| compound | space group | method | result | lab value |
|---|---|---|---|---|
| CuSiO3·H2O | R-3 | LDA | calculated minimum vertical gap between the valence and conduction bands 0.69 eV | band gap 3.8 eV (rhombohedral dioptase, hexahydrate, powder, 300 K, UV-VIS reflectance) |
| CsCl-type CsI | Pm-3m | vdW-DF3-opt2 | effective isotropic shear modulus μ 9.05 GPa; orientation-averaged Young's modulus 22.4 GPa; ν<sub>iso</sub> 0.238; elastic constant C<sub>11</sub> 26.5 GPa; elastic constant C<sub>12</sub> 8.1 GPa; elastic constant C<sub>13</sub> 8.1 GPa | shear modulus 7.37 GPa (CsCl type, 286 K, Hill average of single-crystal elastic constants, ultrasonic pulse), Young's modulus 18 GPa (cubic, 293 K, polycrystal average from single-crystal data), Poisson's ratio 0.255 (CsCl type, 286 K, Hill average of single-crystal elastic constants, ultrasonic pulse), C11 24.6 GPa (B2, single crystal, 298 K), C12 6.7 GPa (CsCl type, single crystal, 298 K) |
| L21 Ni<sub>2</sub>TiGa | - | revPBE+D3 | Ni spin moment 0.00 Bohr magnetons; Ti spin moment 0.00 Bohr magnetons | - |
| monoclinic Ce1 P2 S7 Tl2 | P2<sub>1</sub>/c | r2SCAN, corrected for spin-orbit coupling | E<sub>form</sub> -0.88 eV per atom | - |
| alpha-Ag<sub>3</sub>VO<sub>4</sub> | - | HSE06+D3 | calculated minimum vertical gap between the valence and conduction bands 2.51 eV | - |
| orthorhombic PdSe<sub>2</sub> | Pbca | vdW-DF3-opt2 | atomic volume 20.0 Å³/atom | volume 21.20 Å³/atom (diffraction) |
| α-BiB<sub>3</sub>O<sub>6</sub> | C2 | PBEsol | high-frequency dielectric constant 3.48 | electronic permittivity 2.9 (monoclinic, single crystal, along b, 300 K, polarized IR reflectivity) |
| CsTmCdTe3 | Cmcm | PBE | E<sub>form</sub> -1.08 eV per atom | - |
| orthorhombic CoP | - | PBEsol | unit-cell parameter a 5.003 angstrom; unit-cell parameter b 3.231 angstrom; c-axis lattice parameter 5.471 angstrom | a = 5.6 Å (oP8, on the paper's own axes) |
| hexagonal close-packed Tm | - | HSE06 | bulk modulus 46 GPa | bulk modulus 44.5 GPa (hexagonal) |
| B2 CoAl | Pm-3m | optB86b-vdW | bulk modulus 187 GPa | bulk modulus 162 GPa (CsCl type) |
| tetragonal Ga3 Nb5 | I4/mcm | LAK | atomic volume 17.5 Å³/atom | volume 16.78 Å³/atom (diffraction) |